DFT results

Ta<sub>3</sub>AlC<sub>2</sub> MAX phase, +1.2% biaxial strain parallel to (0001) | r²SCAN | a-axis lattice constant 3.126 Å | lattice parameter c 19.06 Å | theoretical density 12.23 g/cm3 | average nearest-neighbor distance 2.312 Å | smallest first-neighbour distance of aluminum 2.850 Å | d<sub>max</sub> from Al to its first coordination shell 3.126 Å [measured: unstrained Ta3AlC2 (MAX phase, P63/mmc): a = 3.09, c = 19.15 Å; unstrained Ta3AlC2 (P63/mmc): density 12.2 g/cm³ (theoretical density from lattice parameters)]
tetragonal LuPtGa<sub>2</sub> (space group P4/mmm) | vdW-DF-cx | density of states within about 0.2 eV of the Fermi energy 0.482 states/eV per atom | average v<sub>F</sub> 7.244 10⁵ m/s
rhombohedral LaAlO3 (space group R-3c), +1.6% uniaxial strain along [1-100] | MACE-MPA-0 (machine-learned potential) | energy difference ΔE with respect to the unstrained lattice 2.425 meV atom⁻¹ | tension-positive uniaxial stress 4.394 GPa
orthorhombic PTO (space group Amm2) | r²SCAN+rVV10 | theoretical E<sub>g</sub> 2.5 eV
3C-SiC (space group F-43m) | revPBE | atomic volume 11 Å³/atom [measured: volume 10.35 Å³/atom (diffraction)]
trigonal HfNb<sub>2</sub>CN<sub>2</sub> (space group P-3m1) | PET-OMat-S (machine-learned potential) | atomic volume 11 Å³/atom
GaAl2As3 (space group Cc) | PBE+D3(BJ) (remark: doubtful) | effective mass of electrons 0.09 m₀
tetragonal AlGaN<sub>2</sub> (space group P4/mmm) | PBE+D3(BJ) | static dielectric constant κ 30
orthorhombic TaNbN<sub>2</sub> (space group Imm2) | PBEsol | theoretical density 11.77 g/cm3 | average nearest-neighbor distance 2.206 Å | a-axis lattice constant 2.886 Å | b-axis length 2.888 Å | lattice parameter c 10.22 Å | N-site bond length averaged over the 6 nearest neighbours 2.219 Å
MoReS<sub>4</sub>, isolated sheet, strained +6% along both in-plane axes | LDA | workfunction 4.8 eV
rhombohedral zinc germanium nitride (space group R3m), at 12 GPa | PET-OMAD-S+D3(BJ) (machine-learned potential) (remark: without LO-TO splitting) | ω<sub>max</sub>(Γ) 831 cm⁻¹ [measured: ZnGeN2 (Pna21) at ambient pressure: highest zone-centre phonon 785.9 cm⁻¹ (single crystal, polarized micro-Raman)]
trigonal PbSbAsO<sub>6</sub> (space group P312), -1% biaxial strain parallel to (0001) | LDA | theoretical direct band gap 2.463 eV